Calculated properties

BaPt3Ni2 [P6/mmm] / MACE-MPA-0 (machine-learned potential) (remark: without LO-TO splitting) / top zone-centre optical mode 229 1/cm
rhombohedral Al₄C₃, -0.75% biaxial strain in the (11-20) plane / DD-r2SCANH / calculated bandgap 2.31 eV [experiment: unstrained Al4C3 (R-3m): band gap 2.0 eV (approximate value)]
HgZn₂CdSe₃Te [Cm, no. 8] / r2SCAN meta-GGA / directionally averaged hole effective mass (harmonic mean) 0.173 m0 / highest zone-center phonon frequency of the computed cell 199.5 1/cm / mixing enthalpy with respect to Cm CdZn₃Se₃Te and Cm CdHg₃Se₃Te 1.028 meV atom⁻¹
cadmium zinc telluride Cd₃Zn₂Te₅ [R3m, no. 160], +1.5% uniaxial strain along [11-20] / DFT (PBEsol) (remark: without LO-TO splitting) / top zone-centre optical mode 185 1/cm
Ga₄InP₂As₃ [I4̄m2, no. 119] / r2SCAN meta-GGA / average volume per atom 22.8 Å³/atom
Al5As2Bi3 [R3m], on the lattice of Al5As2Sb3 / evGW@r2SCAN / calculated smallest direct gap 0.875 eV
wurtzite BP, +1.5% biaxial strain in the (10-10) plane / DFT (PBEsol) / strain energy E_s 7.103 meV atom⁻¹ / ⟨σ_∥⟩ (tension positive) 6.446 GPa
hexagonal La₂O₃, +1.2% shear strain between [0001] and [11-20] / r2SCAN meta-GGA / lowest zone-centre optic mode frequency (negative when imaginary) 101.3 1/cm / orientation-averaged phonon thermal conductivity at 300 K 3.903 W m-1 K-1 / phonon thermal conductivity perpendicular to the c-axis at 300 K 4.012 W m-1 K-1 / lattice contribution to the c-axis thermal conductivity at 300 K 3.687 W m-1 K-1 / directionally averaged lattice thermal conductivity at 300 K without isotope scattering 3.905 W m-1 K-1
Mg2Cd3SSe4 [R3m], +1.5% biaxial strain in the (0001) plane, other dimensions held / r2SCAN0 / calculated bandgap 2.93 eV
zinc indium selenide ZnIn₂Se₄ [P4̄2m, no. 111], -1% biaxial strain in the (001) plane / HISS / average volume per atom 26.8 Å³/atom [experiment: unstrained ZnIn2Se4 (I-4): volume 26.60 Å³/atom (diffraction)]
BaRh2Sb2 [I4/mmm] / DFT (PBEsol) / E_f -0.67 eV/atom
AgK₂I₂Br [Immm, no. 71] / HSE06 hybrid DFT / calculated smallest direct gap 3.492 eV
CuIn4AlSe8 [P-42m] / HSE06 hybrid DFT / calculated smallest direct gap 1.321 eV
MgZn intermetallic [Cmcm, no. 63] / DFT-LDA / density of states within about 0.2 eV of the Fermi energy 0.305 states/eV per atom / mean magnitude of the group velocity on the Fermi surface 9.981 10⁵ m/s
Hf₂Nb₂In intermetallic [I4/mmm, no. 139] / optB86b-vdW / average volume per atom 20.1 Å³/atom
rock-salt CdS [Fm-3m], +2% biaxial strain in the (111) plane / MACE-MPA-0 (machine-learned potential) / average volume per atom 21.3 Å³/atom [experiment: unstrained CdS (F-43m): volume 24.81 Å³/atom (diffraction)]